DFT results

| crystal | symmetry | case | functional | remark | formation enthalpy [eV/atom] | measured |
|---|---|---|---|---|---|---|
| TaNbC | P-3m1 | - | DFT-r2SCAN | - | -0.67 | - |
| ordered Cd0.25Zn0.75O | P1, #1 | P1 ordering, 42% unlike pairs | DFT-PBE | doubtful: it includes the strain energy of another functional's geometry | -1.28 | - |
| C15 Mn2Zr | - | - | AM05 | doubtful: it includes the strain energy of another functional's geometry | -0.21 | Mn2Zr (P63/mmc): formation enthalpy -74.1 kJ/mol (powder, high-temperature direct synthesis calorimetry) |
| LuFe4P12 | Im-3 | - | DFT-r2SCAN | doubtful: it includes the strain energy of another functional's geometry | -0.51 | - |
| GaInSbAs | P3m1, #156 | - | PET-MAD-S 1.6 (machine-learned potential) | - | -0.30 | - |
| Cd2Ge2N3Cl3 | R3, #146 | - | DFT-r2SCAN | - | -0.31 | - |
| trirutile CoSb2O6 | - | - | DFT-PBE | - | -1.05 | - |
| Al4P3As | Pm | - | vdW-DF-C09 | doubtful: it includes the strain energy of another functional's geometry | -0.57 | - |
| ordered In0.25Ga0.75Se | P3m1, #156 | - | DFT (LDA) | - | -0.53 | - |
| V2NbN3 | P-3m1 | - | PET-OMat-S (machine-learned potential) | - | -0.98 | - |
| Co-Ti compound CoTi | Pm-3m, #221 | - | DFT-PBEsol | - | -0.41 | formation enthalpy -82.6 kJ/mol (298 K, direct synthesis calorimetry) |
| Zn2BeS2Se | P3m1, #156 | - | PET-OMat-S+D3(BJ) (machine-learned potential) | - | -0.80 | - |